DFT results

formula, symmetry, system, theory, volume [Å³/atom], measured
Sr₂RuNbO₆, #87, "biaxial ε∥ = -0.8%, (001) plane", PBEsol, 12.2, -
B2 NiGa, -, "biaxial ε∥ = -3%, (110) plane", LDA, 11.2, unstrained NiGa (Pm-3m): volume 12.02 Å³/atom (diffraction)
monoclinic zirconium dioxide, -, "biaxial ε∥ = -1.5%, (001) plane", PET-OMAD-S (machine-learned potential), 11.5, unstrained ZrO2 (P21/c): volume 11.72 Å³/atom (diffraction)
Co2InSb, Fm-3m, at 4 GPa, PBEsol, 14.6, -
ordered Sc₁.₅Al₀.₅BN₃, #38, -, rev-vdW-DF2, 11.5, -
Cr3Si-type Mo₃Pt, -, -, MACE-MPA-0 (machine-learned potential), 15.7, volume 15.50 Å³/atom (diffraction)
PbSnTe2, P4/mmm, +1.6% uniaxial strain along [001], WC, 32.6, -
Cs₂SnI₆ (cesium hexaiodostannate), #225, -, r2SCAN, 46.0, "volume 43.67 Å³/atom (293 K, diffraction)"
CdIn2, Fm-3m, -, PBE, 28.7, -
PdAu₃Sn, #156, "biaxial ε∥ = -2.25%, (0001) plane", PET-OMAD-S (machine-learned potential), 18.9, -
CdIn₂GeO₆, #187, under 16 GPa pressure, PBE, 12.2, -
ordered Ga₀.₅In₀.₅CuO₂, #12, -, PBEsol, 12.3, -